Simulation summary

DFT-PBEsol predicts that Sc2Ga2Al3N7 (Cm) (-2.4% biaxial strain in the (001) plane) has a volume of 9.2 Å^3/atom. DFT-PBEsol predicts that Sn2GeSiO8 (I-4) (+0.8% (110) biaxial strain) has a volume of 10.2 Å^3/atom. DFT-PBE gives Cs2SnBr2I4 (Imm2) (+0.8% uniaxial strain along [001]) an a of 8.412 angstrom, a cell parameter along the b axis of 11.75 angstrom, a c lattice constant of 8.409 angstrom, a crystallographic density D_x of 4.202 g/cm^3, a mean NN distance of 3.104 angstrom and a shortest center-to-vertex distance in the Cs coordination polyhedron of 4.152 angstrom. HSE06@PBE predicts that zinc-blende GeC (F-43m) (+2% (001) biaxial strain) has a calculated band gap of 2.03 eV. DFT-PBE predicts that W2CsS6 (Fd-3m) has an E_f of -0.44 eV/atom. r2SCAN+SOC gives a sheet of TiS2 a CBM depth below vacuum of 5.77 eV. GW (G₀W₀@PBEsol) predicts that ordered Ge0.5Si0.5C (P3m1) has a calculated direct band gap of 3.983 eV. PBE+U predicts that V4YGd3O16 (C222) has a net spin moment of 0.88 Bohr magnetons per atom. DFT-PBEsol predicts that In2GaAlN4 (I-4) (+3% biaxial strain in the (001) plane, other dimensions held) has a mean NN distance of 2.010 angstrom, a shortest center-to-vertex distance in the Al coordination polyhedron of 1.937 angstrom and a longest Al–neighbour distance in the first coordination sphere of 1.937 angstrom. PET-OMat-S (machine-learned potential) gives Al3Ni3MoTi (R3m) a frequency of the lowest Γ-point optical mode (negative values denote imaginary frequencies) of 85.83 cm⁻¹. revPBE gives MnTe (P63/mmc) (6 GPa) a net spin moment of 0.00 Bohr magnetons per atom. DFT-PBE gives Nb2V2ZrN5 (Imm2) an electronic DOS in a window of about ±0.2 eV centered on the Fermi energy of 0.567 states/eV per atom. PBE+D3 predicts that InTe (Fm-3m) (2 GPa) has a calculated band gap of 0.00 eV. In the lab, InTe (I4/mcm) at ambient pressure shows a band gap of 0.22 eV (polycrystal, optical absorption). optB88-vdW gives Li2WO4 (Fd-3m) (-2.4% biaxial strain in the (001) plane) an E_strain of 4.835 meV/atom and a ⟨σ_∥⟩ (tension positive) of -3.080 GPa. DFT (r2SCAN) gives YInN2 (P4/mmm) (-1% biaxial strain in the (001) plane) a volume of 13.6 Å^3/atom. GFN1-xTB (tight binding) predicts that SiGe (R-3m) (-1% biaxial strain in the (0001) plane) (remark: without LO-TO splitting) has a top zone-centre optical mode of 389 cm⁻¹. Measurements on Si0.5Ge0.5 (diamond-type random alloy, Fd-3m) find a highest zone-centre phonon of 490 cm⁻¹ (film, 300 K, Raman scattering). PBE+D3(BJ) predicts that PbLi2GeS4 (I-4) (-2% (001) biaxial strain) has an electron effective mass m* of 0.86 m₀. SevenNet-l3i5 (machine-learned potential) predicts that NbTa2Si6 (C222) (-2% (001) biaxial strain) has an E_strain of 11.73 meV/atom and a ⟨σ_∥⟩ (tension positive) of -6.621 GPa. HSE06@PBE gives wurtzite BeSe (-1.5% (0001) biaxial strain) a calculated band gap of 3.85 eV. Experimentally, unstrained BeSe (F-43m) has a band gap of 4.0 eV. DFT-PBEsol predicts that NbTiHf2N4 (Pmmm) (+1% (100) biaxial strain) has a volume of 10.8 Å^3/atom. DFT-PBE gives AlGa2LuO6 (R3) (R3 site ordering, fraction of unlike pairs = 54%) an E_f of -2.53 eV/atom. DFT-PBE gives In2AlSc5N8 (P2) (-2.25% (001) biaxial strain) a calculated band gap of 1.24 eV. DFT-PBE predicts that AgPt (P4/mmm) has an electronic DOS in a window of about ±0.2 eV centered on the Fermi energy of 0.642 states/eV per atom, a Hill-averaged shear modulus G_H of 40.97 GPa, an isotropic Young's modulus in the Voigt–Reuss–Hill (VRH) scheme of 113.1 GPa, a C11 of 270.8 GPa, a C12 of 88.57 GPa and a C13 of 127.6 GPa. DFT-PBE predicts that Al5N4As (I-4) has an E_f of -1.01 eV/atom. EAM (force field) gives NiCo5Fe6 (Cmmm) (remark: without LO-TO splitting) a top zone-centre optical mode of 319 cm⁻¹. DFT-PBE predicts that rock-salt TiN (Fm-3m) has an electronic DOS in a window of about ±0.2 eV centered on the Fermi energy of 0.426 states/eV per atom, a mean Fermi speed of 7.005 10⁵ m/s, a Hill-averaged shear modulus G_H of 185.1 GPa, an isotropic Young's modulus in the Voigt–Reuss–Hill (VRH) scheme of 454.1 GPa, a C11 of 577.1 GPa and a C12 of 127.4 GPa. As measured, it has a shear modulus of 176.2 GPa, a Young's modulus of 343 GPa, a C11 of 625 GPa (cubic) and a C12 of 165 GPa (cubic). MACE-MPA-0 (machine-learned potential) predicts that Nb3ZrO8 (I-42m) (+1.5% biaxial strain in the (110) plane, other dimensions held) has an E_strain of -0.729 meV/atom and a ⟨σ_∥⟩ (tension positive) of 1.045 GPa. GLLB-SC gives Ge3Si3N8 (R3) (-4.5% biaxial strain in the (0001) plane, other dimensions held) an electron effective mass m* of 0.40 m₀. DFT-PBEsol gives ZrHfSi2O8 (I-4m2) (+2.4% strain along [100], no Poisson relaxation) a calculated direct band gap of 4.785 eV. LAK predicts that BaZnSbF (P4/nmm) has an E_f of -2.02 eV/atom. DFT-PBE gives LiNaO8Cl2 (Amm2) (+2.4% biaxial strain parallel to (100), zero out-of-plane strain) a mean NN distance of 1.596 angstrom, a shortest center-to-vertex distance in the Li coordination polyhedron of 2.210 angstrom and a longest Li–neighbour distance in the first coordination sphere of 2.428 angstrom. DFT-PBEsol predicts that ordered Mg0.5Zn0.5O (Pmc21) (uniaxial strain ε = +0.8% along [100]) has a longest O–neighbour distance in the first coordination sphere of 1.989 angstrom and an average lateral strain of -0.301 %.